| compound | space group | case | experiment | theory | remark | result |
|---|---|---|---|---|---|---|
| TiO2 | Fd-3m | - | - | DFT (r2SCAN) | - | lattice constant a 8.360 Å |
| TiBiFe2O6 | R3 | lead substitutional on iron (6-fold site), substituted fraction x = 1/8 | - | DFT (PBEsol) | not the ground state | lattice constant a 5.365 Å; lattice constant c 14.68 Å; mean distance from the doped site to its 6 nearest neighbours 2.554 Å; change in volume per atom 6.338 % |
| Ni3Al4 | C2/m | - | - | DFT (PBE) | - | lattice constant a 11.44 Å; lattice constant b 3.882 Å; lattice constant c 4.782 Å; density 4.655 g/cm³; mean distance to the nearest neighbour 2.415 Å; β of the conventional cell 107.5 ° |
| fluorite-type CoSi2 | Fm-3m | - | a = 5.36 Å (fluorite, 298 K), density = 4.9 g/cm³ (300 K) | DFT (PBE) | - | lattice constant a 5.360 Å; density 4.965 g/cm³; mean distance to the nearest neighbour 2.321 Å; shortest distance between two atoms 2.321 Å |
| GeSe2 | Fdd2 | - | - | DFT (PBEsol) | - | lattice constant a 12.41 Å; lattice constant b 23.57 Å; lattice constant c 7.098 Å |
| La2TeI2 | R-3m | - | a = 4.51, c = 32.526 Å (X-ray powder diffraction) | PBE+D3(BJ) | - | lattice constant a 4.456 Å; lattice constant c 32.58 Å; density 5.862 g/cm³; mean distance to the nearest neighbour 3.192 Å; mean spacing of the layers 10.86 Å |
| pyrite-type ZnSe2 | - | - | a = 6.293 Å | DFT (PBE) | - | lattice constant a 6.354 Å; density 5.782 g/cm³; mean distance to the nearest neighbour 2.487 Å; shortest distance between two atoms 2.395 Å |
| LaCrGe3 | P63/mmc | - | a = 6.176, c = 5.745 Å (295 K, neutron powder diffraction) | DFT (PBEsol) | - | lattice constant a 6.129 Å; lattice constant c 5.657 Å; density 7.378 g/cm³; mean distance to the nearest neighbour 2.594 Å; mean distance from Cr to its 6 nearest neighbours 2.474 Å |
| MoN | P63/mmc | tungsten substitutional on molybdenum (site 1 of 2), substituted fraction x = 1/16 | - | DFT (LDA) | - | lattice constant a 2.823 Å; lattice constant c 11.26 Å; mean distance from the doped site to its 6 nearest neighbours 2.112 Å; change in volume per atom 0.181 % |
| KMgP | Cmme | barium substitutional on potassium, biaxially strained by -4.5% in the ordered crystal's own (110) plane, 1 out of 8 | - | DFT (PBEsol) | - | lattice constant a 5.970 Å; lattice constant b 6.403 Å; lattice constant c 7.185 Å; mean distance from the doped site to its 14 nearest neighbours 3.500 Å; change in volume per atom 0.288 % |
| Cd2Zn4Se3Te3 | P3m1 | - | - | DFT (r2SCAN) | - | lattice constant a 4.270 Å; lattice constant c 21.05 Å |
| W2Mo2Se7Te | P3m1 | - | - | PBE+D3(BJ) | - | lattice constant a 3.304 Å; lattice constant c 25.77 Å |
| Zr3CN2 | I4/mmm | B substituting for N, 1 in 10 | - | DFT (PBEsol) | - | lattice constant a 3.261 Å; lattice constant c 13.86 Å; mean distance from the doped site to its 6 nearest neighbours 2.327 Å; change in volume per atom 1.268 % |
| Sn2GeSeTe2 | P3m1 | - | - | DFT (r2SCAN) | - | lattice constant a 4.297 Å; lattice constant c 11.17 Å |
| clinopyroxene MgGeO3 | C2/c | - | a = 9.604, b = 8.937, c = 5.16 Å (298 K, X-ray powder diffraction, on the paper's own axes); MgGeO3 (ilmenite, R-3): density = 4.97 g/cm³ | DFT (PBEsol) | - | lattice constant a 9.642 Å; lattice constant b 8.970 Å; lattice constant c 5.193 Å; density 4.363 g/cm³; mean distance to the nearest neighbour 1.818 Å; β of the conventional cell 100.7 ° |
| TiMo3N4 | P-6m2 | under +1.5% of biaxial strain in the (0001) plane | - | DFT (PBE) | - | lattice constant a 2.899 Å; lattice constant c 11.25 Å |